First-principles data

When K2NaTa3O9 [P-3m1] is calculated with MACE-MPA-0 (machine-learned potential) (remark: without LO-TO splitting), the top optical phonon is 892 cm⁻¹.
We ran HSE06 on TaCu [Pm-3m, No. 221] and found that its volume is 15.0 Å³ per atom.
When In3Y4Fe2 [P2/m, No. 10] is calculated with PBEsol, the volume is 22.5 Å³ per atom.
When Mn2Co3GaS8 [R-3m, No. 166] is calculated with PBEsol (remark: not the ground state), the energy of formation is -0.54 eV per atom.
When Ca2OsBiO6 [R-3, No. 148] (-3% biaxial strain in the (0001) plane) is calculated with LDA, the theoretical band gap is 0.00 eV.
When Cu2CdHfSe4 [Ama2, No. 40] is calculated with r2SCAN, the energy of formation is -0.66 eV per atom.
When moganite (SiO2) [C2/c] is calculated with r2SCAN, the mean electron mass is 0.50 electron masses. When SiO2 (amorphous) is measured, the electron mass is 0.5 m_e (film, tunnelling effective mass, thermally grown thin oxide, Fowler-Nordheim tunnelling).
We ran SevenNet-l3i5 (machine-learned potential) on LaO2 [P42/mnm] and found that its energy of formation is -2.51 eV per atom.
When BiAlBr6 [R-3] is calculated with PBEsol, the mean electron mass is 0.96 electron masses.
When Sr2Pt4Si3 [I-4m2] (-1% biaxial strain in the (100) plane) is calculated with r2SCAN, the density of states within about 0.2 eV of the Fermi level is 0.570 states/eV per atom, the energy relative to the unstrained cell is 2.131 meV/atom and the mean in-plane stress, positive in tension is -1.682 GPa.
We ran SevenNet-l3i5 (machine-learned potential) on MgHg4STe4 [I-4m2] (remark: without LO-TO splitting) and found that its top optical phonon is 238 cm⁻¹.
We ran TASK on Mo2Se3Te [P-6m2, No. 187] and found that its theoretical band gap is 0.62 eV. Experimentally, Mo2Se3Te (alloy, P63/mmc) has an optical gap of 1.42 eV (1 layer, photoluminescence peak).